Q: What does r2SCAN give for potassium yttrium oxide (KYO$_2$) in P6$_3$/mmc, #194 (under an applied pressure of 10 GPa)?
A: The calculated smallest direct gap is 4.868 eV.

Q: What does B3LYP give for ordered In$_{0.25}$Ga$_{0.75}$N in Pmm2, #25?
A: The calculated band gap is 2.40 eV.
As measured, In0.25Ga0.75N (alloy, P63mc) has a band gap of 2.55 eV (film, 105 nm, 295 K, optical transmission).

Task: estimate the rigid-ion Morse (force field) result for zinc titanium oxide (ZnTiO$_3$) in Pnma, #62.
Answer: volume 10.0 Å³ per atom

Task: estimate the HSE06 result for Cs3Rb2AuSbAs in R3m.
Answer: density 4.828 g/cm³, mean distance to the nearest neighbour 3.276 Å, lattice constant a 6.283 Å, lattice constant c 29.07 Å and mean distance from the As site to its first shell of neighbours 2.481 Å